Simulation summary

compound & space group & case & method & remark & mean atomic volume [Å^3/atom] & measured \\
\hline
AlIn4P2Sb3 & R3m, no. 160 & - & MACE-MPA-0 (machine-learned potential) & - & 30.6 & - \\
fluorite CdF2 & Fm-3m, no. 225 & - & vdW-DF-C09 & - & 13.2 & volume 13.03 Å³/atom (diffraction) \\
GaInNSb & P3m1, no. 156 & biaxial ε∥ = -3%, (0001) plane & MACE-MPA-0 (machine-learned potential) & - & 21.6 & - \\
SnZn2GeO6 & R3, no. 146 & biaxial ε∥ = +2%, (0001) plane & DFT-r2SCAN & - & 10.6 & - \\
MoNi3 & Pmmn & - & EAM (force field) & doubtful: it relaxed to a cell whose proportions differ from the given one's by over 8% & 12.0 & volume 11.90 Å³/atom (diffraction) \\
Sc2GaN3 & P-3m1 & - & SevenNet-0 (machine-learned potential) & - & 10.8 & - \\
W2MoCrN4 & P-3m1 & -0.75% uniaxial strain along [11-20] & DFT (LDA) & doubtful & 9.3 & - \\
Mo2WSi6 & C222, no. 21 & biaxial ε∥ = -3%, (001) plane & DFT-PBEsol & - & 12.7 & - \\
EuOs4Sb12 & Im-3 & - & CHGNet 0.3.0 (machine-learned potential) & - & 24.8 & - \\
V2CN & R-3m, no. 166 & - & GFN1-xTB (tight binding) & - & 8.5 & - \\
Heusler TiAlRu2 & Fm-3m & - & PET-OMAD-S (machine-learned potential) & - & 13.6 & - \\
AlTlAs2 & P4/mmm, no. 123 & external pressure of 3 GPa & PET-MAD-S 1.6 (machine-learned potential) & - & 21.3 & - \\
Al2GaInO6 & R3, no. 146 & biaxial ε∥ = -3%, (10-10) plane & MACE-MPA-0 (machine-learned potential) & - & 9.7 & - \\
SnMnSe3 & R3, no. 146 & - & MACE-MPA-0 (machine-learned potential) & - & 24.9 & - \\
Fe3Mn5 & I4/mmm, no. 139 & - & MACE-MPA-0 (machine-learned potential) & - & 10.8 & - \\
AgHf2 & I4/mmm, no. 139 & - & PET-OMAD-S (machine-learned potential) & - & 19.9 & - \\
NiCoGeSi & P4mm, no. 99 & biaxial ε∥ = -1.5%, (100) plane & PET-OMat-S (machine-learned potential) & - & 12.2 & - \\
MnFePd3Ni3 & P4mm & -0.5% biaxial strain in the (001) plane & MACE-MPA-0 (machine-learned potential) & - & 13.2 & - \\
ordered Ga1.5Al0.5O3 & Cm, no. 8 & +2% uniaxial deformation along [010] & PET-MAD-S 1.6 (machine-learned potential) & - & 10.4 & - \\
ordered AlSe0.5S0.5 & R3m, no. 160 & - & r²SCAN+D3(BJ) & - & 23.2 & - \\
ZrSi2C3 & P3m1, no. 156 & - & DFT-r2SCAN & - & 12.3 & - \\
Ga2AlInO6 & R3 & at 6 GPa & DFT-PBEsol & - & 9.8 & - \\
ZrPbO3 & P4mm, no. 99 & biaxial ε∥ = -0.75%, (001) plane & MACE-MPA-0 (machine-learned potential) & - & 15.1 & unstrained ZrPbO3 (Pbam): volume 14.27 Å³/atom (100 K, diffraction) \\
hexagonal-diamond Ge & P63/mmc & - & DFT (LDA) & - & 21.8 & Ge (Fd-3m): volume 22.64 Å³/atom (298 K, diffraction) \\
WMoO6 & P21/m & at 12 GPa & DFT (LDA) & - & 12.8 & - \\
NbTiBa2O6 & P4/mmm, no. 123 & biaxial ε∥ = +2%, (001) plane & DFT (LDA) & - & 13.2 & - \\
InNaPCl & P2/m, no. 10 & external pressure of 3 GPa & DFT-PBEsol & - & 21.2 & - \\
Ti2CN & P3m1, no. 156 & - & GFN1-xTB (tight binding) & - & 9.5 & - \\
beta-AlLi & Fd-3m, no. 227 & external pressure of 8 GPa & DFT-PBE & - & 14.2 & - \\
Zr2HfSr3O9 & P4/mmm, no. 123 & -1% uniaxial deformation along [001] & revTPSS & - & 14.2 & - \\
ordered Ga0.75Al0.25As & P-4m2, no. 115 & biaxial ε∥ = -1%, (001) plane & DFT-PBEsol & - & 22.8 & - \\
PbGe2 & P-3m1, no. 164 & - & DFT-PBEsol & - & 28.5 & - \\